Computed values

Crystal  Space group  Case  Theory  ΔH_f [eV atom⁻¹]  expt.
Li3Ir2Pd  P-6m2  -  r2SCAN meta-GGA  -0.30  -
Pd3W4Se4S10  C2  -  optB86b-vdW  -0.60  -
Ba2Cd3Bi4  Cmce  -  r2SCAN+rVV10  -0.60  -
Ba2Ca2CTe2  I4/mmm  -  r2SCAN+rVV10  -1.14  -
NaBa2O  R-3m  -  r2SCAN+rVV10  -1.32  -
magnesium indium telluride (MgIn2Te4)  P-42m  -  r2SCAN+rVV10  -0.60  -
HgTaS2  P-6m2  -  r2SCAN meta-GGA  -0.89  -
MgHg3  Pm-3m  -  r2SCAN meta-GGA  -0.06  -
KAgBi2S4  C2/m  -  r2SCAN meta-GGA  -0.61  -
Rb2SnTe5  I4/mcm  -  r2SCAN+rVV10  -0.66  -
YBO2Se  Cmc2_1  -  r2SCAN meta-GGA  -2.71  -
Li2MgF4  Cmmm  -  r2SCAN meta-GGA  -3.38  -
GeSiO4  P-42_1m  -  r2SCAN meta-GGA  -2.35  -
Hf2MoTc3  R-3m  -  r2SCAN meta-GGA  -0.33  -
Cs2Au3  Immm  -  r2SCAN+rVV10  -0.32  -
Pd7Te4  P-43m  -  r2SCAN meta-GGA  -0.23  -
MoAlSi  P4/nmm  -  r2SCAN meta-GGA  -0.33  -
CaPdCu2Be2  Imma  no spin  r2SCAN meta-GGA  -0.28  -
layered perovskite potassium tetrafluorozincate  -  -  r2SCAN meta-GGA  -2.87  -
Zr4PdAl  I422  -  r2SCAN+rVV10  -0.41  -
AcZn3N3  R-3c  -  HSE06 hybrid DFT  -0.23  -
PtB  P4/nmm  -  r2SCAN meta-GGA  -0.14  -
KHgI  P4/nmm  -  HSE06 hybrid DFT  -0.96  -
KSn2I4Br  I4/mcm  -  r2SCAN+rVV10  -0.89  -
IrPtCuBe  P4/nmm  -  DFT (PBEsol)  -0.27  -
PdSn4  Ccce  -  r2SCAN meta-GGA  -0.15  formation enthalpy -135 kJ/mol
Li2UCl6  P-31m  -  r2SCAN meta-GGA  -2.11  -
Y3H2S3  I4/mmm  -  r2SCAN+rVV10  -1.83  -
tetragonal AIS  -  -  r2SCAN+rVV10  -0.55  -
gamma-glycine (aminoacetic acid)  -  -  r2SCAN+D4  -0.63  formation enthalpy -528.6 kJ/mol (298.15 K, Active Thermochemical Tables evaluation)
NaAlGeO4  P6_3  -  r2SCAN+rVV10  -2.44  -
RbBaP  P4/nmm  -  r2SCAN+rVV10  -0.82  -